| Compound | Space group | Case | expt. | Method | Remark | Result |
|---|---|---|---|---|---|---|
| ordered Sr0.5Ca0.5BiO3 | R3, rhombohedral | - | - | DFT-PBEsol | - | static permittivity 20.2 |
| ordered Hf0.5Zr0.5TiP | I4mm, tetragonal | - | - | PET-OMat-S (machine-learned potential) | - | elastic constant C44 103.0 GPa; Poisson's ratio (Hill average) 0.242; longitudinal speed of sound in a polycrystal 6.191 km/s; transverse speed of sound in a polycrystal 3.613 km/s; elastic Debye temperature 470.6 K |
| B2AlInPAs3 | Cm, monoclinic | - | - | hybrid DFT (HSE06) | - | calculated band gap 0.72 eV |
| Ti2SnC | R3m, rhombohedral | - | - | hybrid DFT (HSE06) | - | calculated band gap 0.00 eV |
| ordered Cd0.5Hg0.25Zn0.25S | P-4m2, tetragonal | - | - | Stillinger-Weber (force field) | - | volume 23.5 Å³ per atom |
| FeRu3Pt8 | C2/m, monoclinic | - | - | AM05 | not the ground state | calculated band gap 0.00 eV |
| Mg3BN3 | P4/mmm, tetragonal | - | Mg3BN3 (P63/mmc): volume 12.46 Å³/atom (diffraction) | r2SCAN0 | - | volume 10.5 Å³ per atom |
| Pt2Mo-type VNi2 | - | -0.8% biaxial strain in the (010) plane | - | MACE-MPA-0 (machine-learned potential) | without LO-TO splitting | top optical phonon 246 cm⁻¹ |
| BeZnI3Br | P1 | - | - | r2SCAN+D3(BJ) | - | energy of formation -0.96 eV per atom |
| La2Rh | P-3m1, trigonal | - | - | DFT (r2SCAN) | - | resistivity times mean free path, ρλ (in the basal plane) 16.50 10⁻¹⁶ Ω m²; resistivity times mean free path, ρλ (along c) 13.56 10⁻¹⁶ Ω m² |
| β-Cu2HgI4 | I-42m | - | volume 32.45 Å³/atom (diffraction) | hybrid DFT (HSE06) | - | volume 34.4 Å³ per atom |
| AgYScAl | F-43m, cubic | - | - | hybrid DFT (HSE06) | without LO-TO splitting | top optical phonon 249 cm⁻¹ |